Calculated properties

* C26H8Br2F14N2O4 (P-1), at 0.5 GPa: r2SCAN+rVV10 V/N 10.6 Å³ per atom [expt.: C26H8Br2F14N2O4 (P-1) at ambient pressure: volume 11.57 Å³/atom (100 K, diffraction)]
* CoPd5 (R32): GGA-PBEsol magnetic moment 0.64 μB per atom
* weberite-type La3NbO7 (Pnma, No. 62): HSE computed E_g (direct) 4.484 eV
* NdGaO3 (neodymium gallium oxide) (Pnma, No. 62): LAK maximum spin magnetic moment on a single atom 2.731 μB [expt.: ordered moment 1.1 μB (for Nd, roughly, below about 1 K, by neutron diffraction, on a powder)]
* MnFeHfSn2 (I-4m2, No. 119): DFT-LDA DOS within ~0.2 eV of E_F 0.726 states/eV per atom, spin polarization near the Fermi level -0.69 %, elastic stiffness c11 127.5 GPa, elastic stiffness c12 145.7 GPa, elastic stiffness c13 103.0 GPa, elastic stiffness c33 176.1 GPa
* Mn2IrAl2B2 (Cmmm, No. 65): GGA-PBEsol density ρ 8.751 g cm⁻³, mean NN distance 2.122 Å, cell length a 2.914 Å, lattice parameter b 17.05 Å, cell parameter along the c axis 2.883 Å, mean Ir-site bond distance (CN = 8) 2.556 Å
* NbIrCuAl (P42/mmc, No. 131): PET-OMat-S (machine-learned potential) formation energy -0.36 eV atom⁻¹
* Mg2Sc2O5 (P63/mmc, No. 194): MS2 (remark: doubtful: it includes the strain energy of another functional's geometry) formation energy -3.23 eV atom⁻¹
* Ge3AsO4F3 (P1, No. 1): GGA-PBEsol V/N 17.5 Å³ per atom
* Pb3Si5C6Ge2 (P3m1, No. 156): HSE DOS within ~0.4 eV of E_F 0.170 states/eV per atom
* FeCu2Ga (Fm-3m, No. 225), pressure: 6 GPa: BLYP DOS within ~0.2 eV of E_F 0.987 states/eV per atom, average Fermi velocity 2.799 10⁵ m/s, spin polarization near the Fermi level -71.12 %, maximum spin magnetic moment on a single atom 2.741 μB
* Sr2Sc2O5 (P4/mmm, No. 123), uniaxial [100] strain of -3%, laterally clamped: vdW-DF2 computed E_g (direct) 2.051 eV